Simulation summary

r2SCAN gives Ca₂NiPd₂ (Immm, no. 71) a shear modulus G of 31.3 GPa, an elastic modulus (E) of 82.8 GPa, a ν of 0.32, a density of 5.83 g/cm^3, a K of 76.8 GPa and a universal anisotropy index (5G_V/GR + KV/KR − 6) of 1.1.
r2SCAN predicts that Cu2HgSiSe2S2 (C2) has a shear modulus G of 27.8 GPa, an elastic modulus (E) of 74.0 GPa, a ν of 0.33, a density of 5.77 g/cm^3, a K of 72.7 GPa and a universal anisotropy index (5G_V/GR + KV/KR − 6) of 0.84.
r2SCAN gives TiPd₅P (P4/mmm, no. 123) a shear modulus G of 61.5 GPa, an elastic modulus (E) of 166 GPa, a ν of 0.35, a density of 9.71 g/cm^3, a K of 187 GPa and a universal anisotropy index (5G_V/GR + KV/KR − 6) of 0.63.
Measurements on CePO4 (P21/c) find a shear modulus of 58 GPa (polycrystal), a Young's modulus of 150 GPa (polycrystal), a density of 5.22 g/cm³ (monazite) and a bulk modulus of 121 GPa (polycrystal). r2SCAN+U predicts that CePO₄ (P2₁/c, no. 14) has a shear modulus G of 55.3 GPa, an elastic modulus (E) of 144 GPa, a ν of 0.30, a density of 5.16 g/cm^3, a K of 117 GPa and a universal anisotropy index (5G_V/GR + KV/KR − 6) of 0.53.